Computed values

intermetallic WNi2Al (Fm-3m, cubic) by GGA-PBEsol → incompressibility 231 GPa
CeO2 (cerium(IV) oxide) (P4_2/mnm, tetragonal) by GGA-PBE → incompressibility 131 GPa [measured: CeO2 (Fm-3m): bulk modulus = 220 GPa (powder, high-pressure synchrotron X-ray diffraction)]